intermetallic AgCuAl (I4mm, No. 107)
functional: DFT (LDA)
remark: doubtful: it includes the strain energy of another functional's geometry
formation energy: -0.1 eV/atom

WGeSi (I4mm)
functional: AM05
density of states within about 0.4 eV of the Fermi level: 0.213 states/eV per atom

intermetallic FeMoCo₃Pt₃ (P4̄m2, No. 115), 1/1 superlattice
functional: SevenNet-l3i5 (machine-learned potential)
highest zone-centre vibration of the computed cell: 256.2 cm⁻¹

Mg3Zn3SSe5 (Cm), 1 + 1 superlattice
functional: DFT-r2SCAN
mean electron effective mass: 0.17 m_e

zinc-blende aluminum phosphide (F4̄3m, No. 216)
functional: DFT-r2SCAN
shear modulus (Hill average): 52.01 GPa
Young's modulus (Hill average): 131.1 GPa
elastic constant C11: 137.9 GPa
elastic constant C12: 67.45 GPa
elastic constant C44: 67.57 GPa
Poisson's ratio (Hill average): 0.260

HfSeTe, 2D slab
functional: vdW-DF2
calculated band gap: 0.4 eV

copper(I) iodide, 2D slab
functional: HSE03
electron affinity: 2.3 eV

CuNi2Ge2 (Pmma)
functional: DFT (LDA)
density of states within about 0.4 eV of the Fermi level: 0.484 states/eV per atom

ZnSnO2 (P4/nmm), 4 + 4 superlattice
functional: r2SCAN+rVV10
calculated band gap: 0.9 eV

HfGeSi (F222, No. 22)
functional: DFT-PBE
density of states within about 0.4 eV of the Fermi level: 0.324 states/eV per atom

InGaAsBi (Pmm2, No. 25)
functional: DFT-PBEsol
density of states within about 0.4 eV of the Fermi level: 0.114 states/eV per atom

carbon, 2D slab, bilayer, 0° twist, C at the hollow site
functional: r2SCAN+rVV10
remark: doubtful
work function: 4.3 eV

Ni (Fm-3m)
functional: RPBE
density of states within about 0.4 eV of the Fermi level: 1.546 states/eV per atom
spin polarisation near the Fermi level: -70.22 %
largest spin moment on one atom: 0.707 μB
expt.: ordered moment = 0.62 μB (for Ni, neutron scattering)

TiGaAl₂Sb₂As₂ (Pmm2, No. 25), 4/4 superlattice
functional: PET-OMat-S (machine-learned potential)
bulk modulus: 54 GPa

SnSb2Se2Te2, sheet
functional: DFT (LDA)
remark: doubtful
ionization energy: 5.3 eV

gold (I4/mmm, No. 139)
functional: DFT-PBEsol
density of states within about 0.4 eV of the Fermi level: 0.282 states/eV per atom

ordered Hf₀.₅Zr₀.₅SeTe (C2/m, No. 12), 2/2 superlattice
functional: PBE+D3(BJ)
density of states within about 0.4 eV of the Fermi level: 0.238 states/eV per atom

Sb₂Se₂Te, 2D slab
functional: DFT-HSE06
remark: doubtful
ionization energy: 5.1 eV

RbO (Immm)
functional: DFT-PBE
hole mass (harmonic mean over directions): 2.617 m_e

ordered Sc₀.₅Al₀.₅BN₂ (P3m1, No. 156), 2/2 superlattice
functional: DFT-PBEsol
mean electron effective mass: 1.29 m_e

Fe4Co2AgAu (Pmmm), 1 + 1 superlattice
functional: DFT-PBE
density: 10.10 g/cm³
mean distance to the nearest neighbour: 2.478 Å
lattice constant a: 2.752 Å
lattice constant b: 3.475 Å
lattice constant c: 11.10 Å
mean distance from Ag to its 12 nearest neighbours: 2.753 Å

WSeTe, 2D slab, double layer, 180° relative rotation, Te facing a hollow of the other layer
functional: PBE+D3(BJ)
lattice constant a: 3.390 Å
mean distance to the nearest neighbour: 2.603 Å
height between the outermost atoms: 10.28 Å
spacing of the two layers' centres: 6.766 Å

bcc iron (Im3̄m, No. 229)
functional: RPBE
density of states within about 0.4 eV of the Fermi level: 0.896 states/eV per atom
spin polarisation near the Fermi level: 37.86 %
largest spin moment on one atom: 2.148 μB
expt.: ordered moment = 2.2 μB (for Fe, neutron scattering)

HgPbMg₂Se₄ (mercury lead magnesium selenide) (P3m1, No. 156), 3/3 superlattice
functional: DFT-PBE
remark: doubtful: it includes the strain energy of another functional's geometry
formation energy: -0.8 eV/atom